DFT results

formula; symmetry; functional; result; observed
metallic rhodium; -; GGA-PBEsol; "elastic constant C44 207.4 GPa; Poisson's ratio ν_H in the Hill approximation 0.255; polycrystalline longitudinal elastic wave velocity v_l 6.437 km s⁻¹; aggregate shear-wave velocity V_S 3.694 km s⁻¹; elastic Debye temperature θ_D 511.4 K"; C44 184.1 GPa (single crystal, 300 K), Poisson's ratio 0.26 (fcc, 293 K), longitudinal speed of sound 6190 m/s, or 6.19 km/s (fcc, 293 K), transverse speed of sound 3.64 km/s, Debye temperature 480 K (fcc)
AlCuSSe; R3m, no. 160; PET-MAD-S 1.6 (machine-learned potential); "elastic constant C44 20.10 GPa; Poisson's ratio ν_H in the Hill approximation 0.295; polycrystalline longitudinal elastic wave velocity v_l 4.861 km s⁻¹; aggregate shear-wave velocity V_S 2.621 km s⁻¹; elastic Debye temperature θ_D 320.4 K"; -
magnesium tin nitride; P3m1, no. 156; PET-OMat-S (machine-learned potential); elastic constant C44 50.06 GPa; -
NiWSi2; P4/mmm, no. 123; MACE-MPA-0 (machine-learned potential); "elastic constant C44 52.76 GPa; Poisson's ratio ν_H in the Hill approximation 0.389; polycrystalline longitudinal elastic wave velocity v_l 5.848 km s⁻¹; aggregate shear-wave velocity V_S 2.495 km s⁻¹; elastic Debye temperature θ_D 359.3 K"; -
L12-ordered NiPt3; -; LDA; "elastic constant C44 125.4 GPa; largest atomic spin magnetic moment 0.478 μ_B; Poisson's ratio ν_H in the Hill approximation 0.345; polycrystalline longitudinal elastic wave velocity v_l 4.681 km s⁻¹; aggregate shear-wave velocity V_S 2.279 km s⁻¹; elastic Debye temperature θ_D 318.1 K"; -
cadmium metastannate; R32, no. 155; SevenNet-l3i5 (machine-learned potential); "elastic constant C44 42.74 GPa; Poisson's ratio ν_H in the Hill approximation 0.360; polycrystalline longitudinal elastic wave velocity v_l 5.336 km s⁻¹; aggregate shear-wave velocity V_S 2.494 km s⁻¹; elastic Debye temperature θ_D 350.8 K"; CdSnO3 (perovskite structure, Pnma): longitudinal speed of sound 6.33 km/s (polycrystal), transverse speed of sound 3.38 km/s (polycrystal)
CSi5N8; R-3m, no. 166; MACE-MPA-0 (machine-learned potential); elastic constant C44 137.9 GPa; -
AlSc2Y2N5; R3m, no. 160; PET-OMAD-S (machine-learned potential); "elastic constant C44 124.2 GPa; Poisson's ratio ν_H in the Hill approximation 0.231; polycrystalline longitudinal elastic wave velocity v_l 8.295 km s⁻¹; aggregate shear-wave velocity V_S 4.906 km s⁻¹; elastic Debye temperature θ_D 710.6 K"; -
AlInN2; P3m1, no. 156; PET-OMat-S (machine-learned potential); elastic constant C44 61.96 GPa; -
GaScN2; P4/mmm, no. 123; LDA; elastic constant C44 156.8 GPa; -
rocksalt lutetium monosulfide; Fm-3m, no. 225; GGA-PBE; "elastic constant C44 18.27 GPa; Poisson's ratio ν_H in the Hill approximation 0.319; polycrystalline longitudinal elastic wave velocity v_l 4.259 km s⁻¹; aggregate shear-wave velocity V_S 2.197 km s⁻¹; elastic Debye temperature θ_D 272.0 K"; -
GeSSe; P3m1, no. 156; PBE+D3(BJ); elastic constant C44 11.03 GPa; -